Relaxed structures from a DFT study of Ge on Se's site in Bi2Se3 (R-3m)

They can include metastable forms and reference structures, such as a clean host or a free molecule. Learned potentials proposed many of the starting structures, and made any amorphous part.

A periodic cell (Bi20GeSe29, charge -2), relaxed in r2SCAN+rVV10:
50
Lattice="-10.3616 3.5894 0 -4.1447 -4.7858 -9.76 -6.217 -5.9823 9.76" pbc="T T T"
Bi -12.509 -2.35 -7.95
Bi -8.285 -2.427 -7.79
Se -14.493 -3.565 -6.301
Se -10.28 -3.61 -6.263
Se -6.177 -3.59 -6.291
Se -12.416 -0.009 -6.303
Se -16.537 -4.753 -3.493
Se -12.424 -4.814 -3.5
Se -8.265 -4.818 -3.482
Se -10.368 -1.268 -3.49
Se -14.484 -1.185 -3.491
Se -6.219 -1.209 -3.504
Bi -14.544 -5.983 -1.982
Bi -12.41 -2.398 -1.955
Bi -8.307 -2.395 -1.951
Bi -10.361 -6.001 -1.936
Bi -6.188 -6.009 -1.934
Bi -4.15 -2.385 -1.927
Bi -18.751 -6.038 -1.811
Bi -10.365 1.298 -1.823
Se -16.56 -7.19 -0.006
Se -12.405 -7.161 0.006
Se -8.266 -7.164 -0.003
Se -14.508 -3.6 0.002
Se -10.358 -3.589 -0.002
Se -6.209 -3.578 -0.005
Se -12.451 -0.014 -0.001
Se -8.311 -0.017 -0.01
Se -4.156 0.011 0.002
Bi -10.35 -8.482 1.816
Bi -1.962 -1.143 1.806
Bi -16.564 -4.797 1.922
Bi -12.41 -4.784 1.948
Bi -14.528 -1.173 1.93
Bi -10.354 -1.182 1.932
Bi -8.307 -4.785 1.952
Bi -6.172 -1.198 1.978
Se -14.497 -5.97 3.5
Se -6.233 -5.995 3.488
Se -10.35 -5.912 3.486
Se -12.451 -2.361 3.48
Se -8.293 -2.366 3.495
Se -4.179 -2.426 3.489
Se -8.298 -7.17 6.297
Se -14.539 -3.588 6.287
Se -10.436 -3.568 6.259
Se -6.222 -3.615 6.298
Bi -12.428 -4.756 7.786
Bi -8.204 -4.832 7.948
Ge -16.574 -2.394 9.757

A periodic cell (Bi20GeSe29), relaxed in r2SCAN+rVV10:
50
Lattice="-10.3616 3.5894 0 -4.1447 -4.7858 -9.76 -6.217 -5.9823 9.76" pbc="T T T"
Bi -8.23 -2.388 -7.875
Bi -12.494 -2.433 -7.802
Se -10.386 -3.545 -6.353
Se -12.485 -0.041 -6.301
Se -6.225 -3.528 -6.188
Se -14.328 -3.733 -6.097
Se -12.44 -4.809 -3.453
Se -8.282 -4.757 -3.496
Se -10.406 -1.254 -3.487
Se -14.516 -1.187 -3.451
Se -6.185 -1.174 -3.49
Se -16.678 -4.787 -3.424
Bi -8.311 -2.342 -1.966
Bi -14.54 -5.98 -1.9
Bi -18.724 -5.941 -1.934
Bi -10.343 -5.931 -1.943
Bi -6.233 -5.939 -1.882
Bi -12.416 -2.384 -1.911
Bi -4.113 -2.362 -1.932
Bi -10.456 1.279 -1.779
Se -12.448 -7.151 -0.068
Se -16.606 -7.196 0.008
Se -8.31 -7.201 0.01
Se -14.557 -3.592 0.018
Se -10.337 -3.593 -0.007
Se -6.198 -3.559 -0.029
Se -8.325 0.003 -0.004
Se -3.441 -0.006 0.02
Ge -0.677 0.012 -0.011
Se -12.425 -0.025 0.078
Bi -10.435 -8.5 1.841
Bi -16.588 -4.834 1.921
Bi -12.412 -4.787 1.923
Bi -8.286 -4.839 1.932
Bi -14.551 -1.233 1.935
Bi -10.352 -1.224 1.905
Bi -6.164 -1.227 1.898
Bi -1.944 -1.303 2.284
Se -8.17 -2.362 3.424
Se -14.489 -6.004 3.474
Se -6.231 -6.042 3.5
Se -10.342 -5.897 3.471
Se -4.28 -2.468 3.548
Se -12.463 -2.377 3.461
Se -6.061 -3.499 6.131
Se -8.283 -7.228 6.194
Se -10.545 -3.446 6.153
Se -14.49 -3.643 6.347
Bi -8.2 -4.677 7.486
Bi -12.417 -4.734 7.789

A periodic cell (Bi20GeSe29, atomic moments summing to 1.1 μB), relaxed in r2SCAN+rVV10:
50
Lattice="-10.3616 3.5894 0 -4.1447 -4.7858 -9.76 -6.217 -5.9823 9.76" pbc="T T T"
Bi -12.485 -2.354 -7.82
Bi -8.288 -2.388 -7.842
Se -14.504 -3.591 -6.255
Se -10.353 -3.581 -6.304
Se -6.22 -3.569 -6.257
Se -12.415 0.011 -6.253
Se -16.549 -4.807 -3.466
Se -12.451 -4.804 -3.459
Se -8.3 -4.801 -3.471
Se -10.376 -1.25 -3.469
Se -14.511 -1.211 -3.47
Se -6.22 -1.211 -3.479
Bi -18.699 -6.016 -1.946
Bi -14.508 -5.996 -1.903
Bi -10.366 -5.983 -1.915
Bi -6.221 -5.991 -1.92
Bi -12.433 -2.393 -1.92
Bi -8.298 -2.386 -1.928
Bi -4.148 -2.398 -1.922
Bi -10.363 1.262 -1.944
Se -16.596 -7.189 0.01
Se -12.414 -7.204 0.003
Se -8.295 -7.197 -0.006
Se -14.518 -3.59 0.012
Se -10.358 -3.589 -0.002
Se -6.198 -3.589 -0.015
Se -12.422 0.019 0.002
Se -8.301 0.024 -0.007
Se -4.121 0.011 -0.014
Bi -10.354 -8.443 1.94
Bi -16.566 -4.784 1.918
Bi -12.418 -4.794 1.925
Bi -8.283 -4.79 1.916
Bi -14.495 -1.191 1.914
Bi -10.348 -1.199 1.913
Bi -6.208 -1.184 1.898
Bi -2.016 -1.17 1.942
Se -14.495 -5.967 3.476
Se -6.204 -5.969 3.466
Se -10.34 -5.93 3.464
Se -12.416 -2.378 3.467
Se -8.264 -2.375 3.455
Se -4.166 -2.372 3.461
Se -8.301 -7.191 6.249
Se -14.497 -3.611 6.253
Se -10.362 -3.598 6.301
Se -6.212 -3.589 6.252
Bi -12.426 -4.795 7.84
Bi -8.229 -4.826 7.817
Ge -16.575 -2.393 9.758

A periodic cell (Bi20GeSe29, charge +2), relaxed in r2SCAN+rVV10:
50
Lattice="-10.3616 3.5894 0 -4.1447 -4.7858 -9.76 -6.217 -5.9823 9.76" pbc="T T T"
Bi -12.424 -2.396 -7.862
Bi -8.268 -2.3 -7.948
Se -10.378 -3.492 -6.41
Se -12.423 0.021 -6.306
Bi -6.22 -5.939 -6.23
Se -14.127 -3.813 -6.186
Se -6.221 -3.119 -6.201
Se -8.247 -4.744 -3.567
Se -16.656 -4.842 -3.513
Se -12.375 -4.743 -3.497
Se -14.492 -1.231 -3.541
Se -10.334 -1.118 -3.525
Se -6.207 -1.128 -3.511
Bi -4.148 -2.384 -2.054
Bi -18.638 -5.989 -2.029
Bi -10.306 -5.983 -1.99
Bi -6.227 -5.965 -1.951
Bi -12.403 -2.41 -2.002
Bi -8.265 -2.343 -1.962
Bi -10.369 1.221 -2.022
Bi -14.443 -5.993 -1.919
Se -12.404 -7.152 -0.105
Se -8.271 -7.19 -0.099
Se -16.556 -7.143 -0.081
Se -14.479 -3.586 -0.074
Se -10.335 -3.604 -0.088
Se -6.185 -3.577 -0.079
Se -8.291 0.027 -0.077
Se -3.989 -0.098 0.055
Se -12.427 0.236 0.053
Ge -1.715 -0.964 0.734
Bi -12.424 -4.752 1.839
Bi -8.229 -4.792 1.813
Bi -6.248 -1.218 1.831
Bi -10.33 -8.336 1.917
Bi -16.576 -4.782 1.859
Bi -14.491 -1.211 1.917
Bi -10.329 -1.222 1.86
Se -10.304 -6.012 3.366
Se -6.195 -5.994 3.415
Se -14.504 -5.933 3.39
Se -12.392 -2.392 3.449
Se -8.303 -2.432 3.382
Se -4.516 -2.565 3.551
Se -8.284 -7.189 6.165
Se -14.428 -3.633 6.199
Se -10.253 -3.628 6.247
Se -6.237 -3.638 6.219
Bi -12.407 -4.755 7.781
Bi -8.25 -4.82 7.759

A periodic cell (Bi20GeSe29, charge -1, atomic moments summing to 0.6 μB), relaxed in r2SCAN+rVV10:
50
Lattice="-10.3616 3.5894 0 -4.1447 -4.7858 -9.76 -6.217 -5.9823 9.76" pbc="T T T"
Bi -12.511 -2.364 -7.898
Bi -8.3 -2.408 -7.812
Se -14.519 -3.587 -6.278
Se -10.285 -3.609 -6.272
Se -6.201 -3.583 -6.274
Se -12.427 0.006 -6.295
Se -12.45 -4.815 -3.471
Se -8.279 -4.805 -3.461
Se -10.379 -1.266 -3.474
Se -14.509 -1.209 -3.468
Se -6.217 -1.214 -3.489
Se -16.581 -4.796 -3.449
Bi -18.713 -6.027 -1.903
Bi -14.529 -6.013 -1.936
Bi -10.367 -5.989 -1.917
Bi -6.214 -5.986 -1.898
Bi -12.427 -2.397 -1.93
Bi -8.3 -2.389 -1.938
Bi -4.142 -2.389 -1.927
Bi -10.34 1.273 -1.882
Se -16.585 -7.197 0.006
Se -12.416 -7.178 -0.003
Se -8.291 -7.185 0
Se -14.508 -3.596 0.01
Se -10.358 -3.59 -0.002
Se -6.208 -3.583 -0.015
Se -12.425 0.005 -0.003
Se -8.3 -0.002 0
Se -4.131 0.017 -0.01
Bi -10.376 -8.454 1.878
Bi -16.574 -4.792 1.923
Bi -12.415 -4.791 1.934
Bi -8.288 -4.784 1.926
Bi -14.501 -1.194 1.894
Bi -10.349 -1.192 1.914
Bi -6.187 -1.168 1.932
Bi -2.003 -1.154 1.899
Se -4.135 -2.384 3.445
Se -14.499 -5.966 3.486
Se -6.206 -5.971 3.465
Se -10.336 -5.914 3.47
Se -12.437 -2.374 3.457
Se -8.265 -2.365 3.467
Se -8.289 -7.186 6.291
Se -14.515 -3.597 6.271
Se -10.431 -3.571 6.267
Se -6.197 -3.593 6.274
Bi -12.415 -4.772 7.809
Bi -8.204 -4.816 7.895
Ge -16.575 -2.394 9.758

A periodic cell (Bi20GeSe29, charge +1, atomic moments summing to 0.6 μB), relaxed in r2SCAN+rVV10:
50
Lattice="-10.3616 3.5894 0 -4.1447 -4.7858 -9.76 -6.217 -5.9823 9.76" pbc="T T T"
Bi -8.251 -2.372 -7.885
Bi -12.478 -2.426 -7.779
Se -10.417 -3.538 -6.334
Se -12.462 -0.045 -6.26
Se -14.363 -3.721 -6.095
Se -6.248 -3.514 -6.146
Se -8.305 -4.751 -3.486
Se -6.196 -1.172 -3.482
Se -16.654 -4.798 -3.439
Se -12.44 -4.778 -3.438
Se -14.527 -1.203 -3.449
Se -10.397 -1.19 -3.449
Bi -18.682 -5.944 -1.98
Bi -14.508 -5.982 -1.879
Bi -10.354 -5.936 -1.939
Bi -6.258 -5.944 -1.886
Bi -12.431 -2.366 -1.88
Bi -4.132 -2.384 -1.944
Bi -8.298 -2.342 -1.932
Bi -10.444 1.283 -1.882
Se -12.445 -7.198 -0.063
Se -16.606 -7.192 0.013
Se -8.321 -7.223 0.011
Se -14.555 -3.589 0.02
Se -10.341 -3.596 -0.008
Se -6.189 -3.557 -0.027
Se -8.309 0.014 -0.005
Se -3.516 0.005 -0.001
Ge -0.867 0.048 -0.019
Se -12.411 0.021 0.072
Bi -16.59 -4.824 1.923
Bi -12.42 -4.81 1.901
Bi -8.275 -4.842 1.908
Bi -14.513 -1.234 1.938
Bi -10.362 -1.216 1.896
Bi -6.199 -1.238 1.923
Bi -10.424 -8.494 1.955
Bi -1.991 -1.274 2.345
Se -8.203 -2.381 3.432
Se -14.487 -6.003 3.466
Se -6.21 -6.022 3.484
Se -10.338 -5.941 3.459
Se -12.444 -2.401 3.454
Se -4.269 -2.466 3.585
Se -8.29 -7.268 6.13
Se -6.071 -3.499 6.103
Se -10.542 -3.444 6.138
Se -14.468 -3.647 6.305
Bi -8.245 -4.717 7.357
Bi -12.421 -4.744 7.803

A periodic cell (Bi20GeSe29, charge +4), relaxed in r2SCAN+rVV10 with forces of up to 0.13 eV/Å left:
50
Lattice="-10.3616 3.5894 0 -4.1447 -4.7858 -9.76 -6.217 -5.9823 9.76" pbc="T T T"
Bi -8.349 -2.325 -7.998
Bi -12.519 -2.298 -7.859
Se -10.482 -3.425 -6.423
Se -14.357 -3.713 -6.343
Se -6.249 -3.151 -6.183
Se -12.419 0.03 -6.234
Bi -6.095 -5.717 -5.274
Se -12.367 -4.838 -3.562
Se -16.629 -4.815 -3.491
Se -10.32 -1.113 -3.549
Se -6.228 -1.076 -3.54
Se -8.222 -4.75 -3.437
Se -14.495 -1.245 -3.381
Bi -18.653 -5.984 -2.116
Bi -4.164 -2.294 -2.065
Bi -10.393 1.217 -2.141
Bi -10.36 -6.076 -1.986
Bi -14.412 -6.039 -1.953
Bi -12.319 -2.53 -1.984
Bi -8.226 -2.291 -1.929
Bi -6.238 -5.976 -1.671
Se -12.392 -7.208 -0.141
Se -10.308 -3.591 -0.115
Se -6.163 -3.536 -0.057
Se -12.44 0.047 -0.139
Se -4.09 -0.036 -0.139
Se -8.281 0.056 -0.084
Se -8.298 -7.223 -0.028
Se -16.563 -7.109 -0.048
Se -14.43 -3.619 -0.047
Ge -2.241 -1.352 1.167
Bi -14.43 -1.34 1.813
Bi -10.375 -1.267 1.806
Bi -6.337 -1.08 1.758
Bi -16.575 -4.794 1.902
Bi -12.38 -4.842 1.86
Bi -8.181 -4.773 1.863
Bi -10.31 -8.363 1.986
Se -3.905 -2.25 2.898
Se -14.477 -5.993 3.372
Se -10.276 -6.025 3.403
Se -6.146 -5.939 3.422
Se -12.371 -2.45 3.411
Se -8.266 -2.372 3.375
Se -8.288 -7.202 6.067
Se -14.449 -3.595 6.115
Se -6.161 -3.578 6.067
Se -10.216 -3.652 6.208
Bi -8.218 -4.819 7.633
Bi -12.459 -4.733 7.763

A periodic cell (Bi20GeSe29, charge +3, atomic moments summing to 0.6 μB), relaxed in r2SCAN+rVV10 with forces of up to 0.11 eV/Å left:
50
Lattice="-10.3616 3.5894 0 -4.1447 -4.7858 -9.76 -6.217 -5.9823 9.76" pbc="T T T"
Bi -12.387 -2.195 -7.992
Bi -8.292 -2.379 -7.944
Se -14.62 -3.536 -6.78
Se -10.474 -3.43 -6.415
Se -12.398 0.039 -6.261
Se -6.217 -3.307 -6.241
Bi -6.169 -5.882 -5.132
Se -12.387 -4.823 -3.617
Se -6.221 -1.097 -3.552
Se -10.318 -1.132 -3.542
Se -16.69 -4.787 -3.372
Se -8.223 -4.758 -3.394
Se -14.496 -1.241 -3.357
Bi -10.376 1.29 -2.133
Bi -18.813 -6.102 -1.957
Bi -10.374 -6.102 -1.995
Bi -14.417 -6.015 -2.021
Bi -12.301 -2.511 -2.016
Bi -4.154 -2.293 -2.008
Bi -8.223 -2.255 -1.945
Bi -6.222 -5.993 -1.607
Se -12.434 0.007 -0.168
Se -4.17 0.044 -0.179
Se -12.393 -7.198 -0.127
Se -16.541 -7.102 -0.053
Se -10.301 -3.605 -0.108
Se -8.311 0.053 -0.083
Se -8.317 -7.203 0
Se -14.411 -3.617 -0.021
Se -6.172 -3.523 -0.015
Ge -1.975 -1.388 1.188
Bi -6.318 -1.038 1.736
Bi -10.364 -1.359 1.767
Bi -14.399 -1.313 1.808
Bi -10.311 -8.39 1.945
Bi -12.373 -4.861 1.889
Bi -16.536 -4.77 1.919
Bi -8.186 -4.775 1.893
Se -3.831 -2.184 2.81
Se -10.287 -6.054 3.413
Se -14.467 -5.998 3.402
Se -6.139 -5.92 3.43
Se -12.371 -2.452 3.428
Se -8.266 -2.339 3.384
Se -8.312 -7.184 6.095
Se -6.178 -3.611 6.115
Se -14.512 -3.546 6.125
Se -10.247 -3.634 6.211
Bi -8.217 -4.84 7.691
Bi -12.412 -4.739 7.759

A periodic cell (Bi20GeSe29, charge -2), relaxed in r2SCAN+rVV10:
50
Lattice="-10.3616 3.5894 0 -4.1447 -4.7858 -9.76 -6.217 -5.9823 9.76" pbc="T T T"
Se -4.157 -4.793 -9.734
Bi -12.423 -2.388 -7.783
Bi -8.273 -2.437 -7.82
Se -10.381 -3.588 -6.258
Se -14.514 -3.574 -6.238
Se -6.254 -3.598 -6.248
Se -12.392 0.013 -6.236
Ge -14.515 -1.218 -3.895
Se -16.575 -4.832 -3.477
Se -12.446 -4.838 -3.477
Se -8.33 -4.771 -3.498
Se -10.343 -1.186 -3.503
Se -6.261 -1.203 -3.5
Bi -6.087 -5.895 -2.133
Bi -4.159 -2.543 -2.139
Bi -12.579 -2.309 -2.129
Bi -18.637 -5.964 -1.874
Bi -14.505 -5.971 -1.897
Bi -10.343 -5.95 -1.884
Bi -8.315 -2.398 -1.912
Bi -10.387 1.19 -1.914
Se -16.604 -7.184 0.015
Se -12.433 -7.19 0.036
Se -14.484 -3.593 0.024
Se -6.212 -3.577 0.022
Se -12.411 0.011 0.019
Se -8.286 0.009 0.015
Se -8.352 -7.223 0.074
Se -10.295 -3.604 0.058
Se -4.136 0.046 0.058
Bi -16.545 -4.753 1.927
Bi -12.438 -4.775 1.907
Bi -8.299 -4.766 1.882
Bi -14.511 -1.204 1.905
Bi -10.376 -1.196 1.917
Bi -6.208 -1.224 1.906
Bi -2.084 -1.2 1.928
Bi -10.313 -8.344 1.954
Se -10.348 -5.964 3.504
Se -6.163 -5.97 3.488
Se -14.48 -5.931 3.479
Se -12.424 -2.379 3.481
Se -8.277 -2.389 3.479
Se -4.153 -2.399 3.493
Se -8.262 -7.173 6.26
Se -14.493 -3.591 6.327
Se -10.36 -3.596 6.313
Se -6.226 -3.585 6.33
Bi -12.427 -4.811 7.862
Bi -8.293 -4.803 7.875

A periodic cell (Bi20GeSe29), relaxed in r2SCAN+rVV10:
50
Lattice="-10.3616 3.5894 0 -4.1447 -4.7858 -9.76 -6.217 -5.9823 9.76" pbc="T T T"
Se -14.488 -1.201 -9.748
Bi -8.36 -2.403 -7.893
Bi -12.51 -2.439 -7.7
Se -14.56 -3.655 -6.268
Se -10.366 -3.599 -6.267
Se -6.291 -3.551 -6.274
Se -12.873 -0.24 -5.813
Ge -14.391 -1.151 -3.966
Se -16.605 -4.851 -3.494
Se -12.457 -4.822 -3.511
Se -8.32 -4.78 -3.511
Se -10.28 -1.208 -3.517
Se -6.24 -1.177 -3.524
Bi -4.083 -2.437 -2.214
Bi -12.461 -2.275 -2.24
Bi -6.283 -5.992 -2.107
Bi -18.676 -6.002 -1.921
Bi -14.527 -6.005 -1.89
Bi -10.407 -5.961 -1.922
Bi -8.246 -2.387 -1.878
Bi -10.353 1.223 -1.901
Se -8.125 -7.103 -0.162
Se -16.617 -7.17 0.018
Se -12.392 -7.165 0.039
Se -10.298 -3.619 0.008
Se -6.164 -3.602 -0.033
Se -12.408 0.022 0.002
Se -8.27 0.031 0.008
Se -4.138 0.047 0.042
Se -14.577 -3.643 0.112
Bi -8.25 -4.744 1.831
Bi -12.37 -4.795 1.947
Bi -16.441 -4.673 1.891
Bi -14.462 -1.16 1.928
Bi -10.376 -1.243 1.881
Bi -6.205 -1.22 1.892
Bi -2.106 -1.234 1.856
Bi -10.425 -8.429 2.097
Se -8.261 -2.403 3.448
Se -10.314 -5.981 3.496
Se -14.484 -5.925 3.454
Se -6.134 -5.93 3.462
Se -12.394 -2.376 3.485
Se -4.129 -2.364 3.487
Se -8.205 -7.106 6.23
Se -14.495 -3.613 6.285
Se -10.345 -3.582 6.296
Se -6.232 -3.595 6.292
Bi -12.422 -4.788 7.845
Bi -8.282 -4.774 7.863

A periodic cell (Bi20GeSe29, charge +2), relaxed in r2SCAN+rVV10:
50
Lattice="-10.3616 3.5894 0 -4.1447 -4.7858 -9.76 -6.217 -5.9823 9.76" pbc="T T T"
Bi -8.297 -2.397 -7.783
Bi -12.379 -2.284 -7.804
Se -14.581 -3.53 -6.353
Se -6.15 -3.676 -6.341
Se -10.363 -3.525 -6.214
Se -12.422 0.049 -6.189
Ge -6.198 -5.983 -4.832
Se -6.171 -1.191 -3.463
Se -12.373 -4.801 -3.44
Se -10.338 -1.218 -3.446
Se -8.181 -4.767 -3.3
Se -16.525 -4.673 -3.308
Bi -10.364 1.212 -1.979
Bi -10.316 -6.054 -1.87
Bi -18.62 -5.968 -1.897
Bi -14.386 -5.995 -1.898
Bi -4.188 -2.501 -1.915
Bi -12.401 -2.401 -1.887
Bi -8.234 -2.287 -1.847
Bi -6.007 -5.812 -1.677
Se -10.389 -3.498 -0.052
Se -4.163 -0.001 -0.083
Se -12.379 -7.19 -0.002
Se -20.65 -7.118 -0.045
Se -12.421 -0.051 -0.019
Se -16.566 -7.169 0.107
Se -8.227 -7.163 0.079
Se -14.433 -3.569 0.122
Se -6.169 -3.5 0.113
Se -8.261 0.008 0.081
Bi -2.021 -1.154 1.601
Bi -10.227 -8.313 1.907
Bi -10.355 -1.24 1.933
Bi -16.523 -4.786 2.015
Bi -12.388 -4.823 2.013
Bi -8.222 -4.762 2.018
Bi -14.418 -1.244 2.004
Bi -6.259 -1.089 1.975
Se -10.294 -5.971 3.536
Se -12.38 -2.419 3.548
Se -8.267 -2.343 3.531
Se -3.966 -2.266 3.464
Se -14.448 -5.985 3.553
Se -6.176 -5.922 3.557
Se -8.323 -7.227 6.31
Se -14.507 -3.556 6.263
Se -10.344 -3.552 6.277
Se -6.15 -3.599 6.286
Bi -8.278 -4.784 7.81
Bi -12.428 -4.745 7.789

A periodic cell (Bi20GeSe29, charge +4), relaxed in r2SCAN+rVV10:
50
Lattice="-10.3616 3.5894 0 -4.1447 -4.7858 -9.76 -6.217 -5.9823 9.76" pbc="T T T"
Bi -8.46 -2.304 -7.851
Bi -12.479 -2.406 -7.826
Se -6.193 -3.579 -6.448
Se -10.333 -3.551 -6.283
Se -14.479 -3.61 -6.216
Se -12.431 -0.038 -6.217
Ge -5.786 -3.803 -4.044
Se -16.581 -4.779 -3.47
Se -12.387 -4.814 -3.493
Se -8.06 -4.711 -3.516
Se -6.157 -1.33 -3.493
Se -10.296 -1.252 -3.431
Bi -18.708 -6.021 -2.016
Bi -14.501 -5.988 -1.977
Bi -10.467 -6.124 -1.911
Bi -12.269 -2.499 -1.888
Bi -10.319 1.187 -1.916
Bi -8.253 -2.348 -1.798
Bi -6.247 -6.145 -1.724
Bi -4.031 -2.29 -1.736
Se -12.322 -7.191 -0.108
Se -8.202 -7.137 -0.055
Se -10.449 -3.572 -0.109
Se -4.099 -0.09 -0.079
Se -20.69 -7.164 -0.004
Se -16.56 -7.221 -0.023
Se -14.491 -3.665 0.045
Se -8.24 -0.013 0.014
Se -6.192 -3.617 0.067
Se -12.387 -0.04 0.054
Bi -10.229 -8.38 1.95
Bi -2.009 -1.392 1.888
Bi -16.546 -4.76 2.005
Bi -12.392 -4.826 1.992
Bi -14.448 -1.236 1.973
Bi -10.305 -1.226 2.023
Bi -6.18 -1.242 1.968
Bi -8.188 -4.78 2.055
Se -14.511 -6.01 3.515
Se -10.309 -5.999 3.516
Se -12.385 -2.441 3.524
Se -4.079 -2.426 3.5
Se -6.192 -5.994 3.569
Se -8.224 -2.389 3.56
Se -6.216 -3.634 6.199
Se -8.283 -7.25 6.293
Se -14.486 -3.625 6.258
Se -10.372 -3.617 6.258
Bi -8.28 -4.815 7.762
Bi -12.419 -4.672 7.892

A periodic cell (Bi20GeSe29, charge -1, atomic moments summing to 0.7 μB), relaxed in r2SCAN+rVV10:
50
Lattice="-10.3616 3.5894 0 -4.1447 -4.7858 -9.76 -6.217 -5.9823 9.76" pbc="T T T"
Bi -12.434 -2.393 -7.775
Bi -8.279 -2.438 -7.811
Se -10.365 -3.596 -6.261
Se -14.513 -3.566 -6.234
Se -6.197 -3.604 -6.24
Se -12.463 -0.024 -6.203
Ge -14.486 -1.221 -3.819
Se -16.592 -4.845 -3.496
Se -12.424 -4.849 -3.485
Se -8.34 -4.781 -3.519
Se -10.322 -1.195 -3.525
Se -6.259 -1.187 -3.522
Bi -6.162 -5.921 -2.19
Bi -4.143 -2.471 -2.167
Bi -12.478 -2.334 -2.175
Bi -18.647 -5.973 -1.879
Bi -14.511 -5.967 -1.882
Bi -10.348 -5.979 -1.876
Bi -8.284 -2.393 -1.902
Bi -10.378 1.205 -1.91
Se -16.575 -7.192 0.032
Se -12.43 -7.173 0.031
Se -8.302 -7.204 0.042
Se -14.533 -3.606 0.035
Se -10.329 -3.588 0.027
Se -6.217 -3.587 -0.018
Se -12.421 0.005 -0.001
Se -8.296 -0.001 -0.003
Se -10.359 3.575 0.016
Se -4.136 0.041 0.051
Bi -12.444 -4.77 1.904
Bi -8.293 -4.764 1.869
Bi -16.547 -4.743 1.933
Bi -14.507 -1.198 1.893
Bi -10.384 -1.201 1.915
Bi -6.209 -1.226 1.896
Bi -2.084 -1.209 1.917
Bi -10.324 -8.35 1.963
Se -10.349 -5.962 3.486
Se -6.185 -5.953 3.476
Se -14.493 -5.942 3.475
Se -12.438 -2.368 3.479
Se -8.283 -2.388 3.467
Se -4.151 -2.392 3.481
Se -8.251 -7.146 6.239
Se -14.495 -3.592 6.315
Se -10.361 -3.586 6.305
Se -6.218 -3.598 6.322
Bi -12.424 -4.797 7.857
Bi -8.302 -4.791 7.864

A periodic cell (Bi20GeSe29, charge +3, atomic moments summing to 0.6 μB), relaxed in r2SCAN+rVV10:
50
Lattice="-10.3616 3.5894 0 -4.1447 -4.7858 -9.76 -6.217 -5.9823 9.76" pbc="T T T"
Bi -8.3 -2.36 -7.766
Bi -12.373 -2.282 -7.81
Se -6.147 -3.652 -6.325
Se -14.576 -3.539 -6.343
Se -10.348 -3.515 -6.214
Se -12.426 0.045 -6.184
Ge -6.219 -6.01 -4.818
Se -12.37 -4.81 -3.458
Se -6.171 -1.142 -3.473
Se -10.305 -1.219 -3.445
Se -8.202 -4.781 -3.313
Se -16.547 -4.705 -3.329
Bi -10.36 1.21 -1.962
Bi -10.338 -6.07 -1.901
Bi -18.637 -5.995 -1.916
Bi -14.388 -5.989 -1.893
Bi -12.304 -2.445 -1.879
Bi -4.162 -2.342 -1.894
Bi -8.195 -2.286 -1.848
Bi -6.133 -5.902 -1.619
Se -10.411 -3.496 -0.082
Se -4.164 -0.08 -0.131
Se -12.378 -7.192 -0.014
Se -20.645 -7.111 -0.043
Se -8.189 -7.138 0.044
Se -12.417 -0.037 -0.012
Se -16.569 -7.162 0.105
Se -14.445 -3.572 0.131
Se -6.19 -3.522 0.117
Se -8.255 0.003 0.083
Bi -1.992 -1.173 1.608
Bi -10.361 -1.229 1.948
Bi -10.265 -8.336 1.967
Bi -16.524 -4.786 2.014
Bi -12.379 -4.824 2.017
Bi -14.413 -1.243 1.984
Bi -6.277 -1.094 1.986
Bi -8.202 -4.756 2.058
Se -12.393 -2.428 3.544
Se -3.946 -2.254 3.46
Se -14.449 -6.006 3.558
Se -10.301 -5.976 3.555
Se -6.174 -5.928 3.559
Se -8.272 -2.334 3.551
Se -14.519 -3.566 6.246
Se -8.3 -7.201 6.297
Se -6.147 -3.606 6.251
Se -10.346 -3.54 6.27
Bi -8.256 -4.751 7.785
Bi -12.442 -4.706 7.78

A periodic cell (Bi20GeSe29, charge +3, atomic moments summing to 0.6 μB), relaxed in r2SCAN+rVV10:
50
Lattice="-10.3616 3.5894 0 -4.1447 -4.7858 -9.76 -6.217 -5.9823 9.76" pbc="T T T"
Bi -12.427 -2.44 -7.898
Bi -8.414 -2.353 -7.88
Se -10.381 -3.573 -6.277
Se -6.064 -3.61 -6.187
Se -14.523 -3.469 -6.202
Se -12.561 -0.074 -6.16
Ge -14.488 -1.194 -4.925
Se -16.575 -4.774 -3.45
Se -6.2 -1.211 -3.479
Se -8.269 -4.813 -3.446
Se -12.42 -4.747 -3.438
Se -10.382 -1.238 -3.423
Bi -18.699 -5.995 -1.987
Bi -14.51 -5.973 -1.94
Bi -10.374 -6.014 -1.943
Bi -8.221 -2.394 -1.914
Bi -4.143 -2.409 -1.913
Bi -10.375 1.222 -1.913
Bi -6.277 -5.996 -1.848
Bi -12.317 -2.403 -1.827
Se -8.179 -7.127 -0.06
Se -4.148 -0.094 -0.065
Se -10.344 -10.742 -0.005
Se -12.417 -7.188 0.04
Se -6.231 -3.592 0.043
Se -10.464 -3.513 -0.003
Se -8.299 0.002 0.031
Se -16.538 -7.188 0.099
Se -14.563 -3.633 0.131
Se -12.431 0.018 0.065
Bi -10.369 -8.328 1.898
Bi -16.462 -4.706 1.928
Bi -10.361 -1.265 1.934
Bi -2.108 -1.22 1.856
Bi -12.43 -4.817 2.026
Bi -8.224 -4.782 2.031
Bi -14.467 -1.158 2.001
Bi -6.226 -1.207 1.962
Se -14.531 -6.006 3.522
Se -10.338 -5.996 3.528
Se -12.409 -2.384 3.534
Se -8.291 -2.381 3.528
Se -4.112 -2.342 3.515
Se -6.201 -5.946 3.554
Se -8.323 -7.193 6.303
Se -14.532 -3.61 6.252
Se -10.376 -3.575 6.275
Se -6.222 -3.592 6.257
Bi -12.455 -4.783 7.788
Bi -8.32 -4.786 7.831
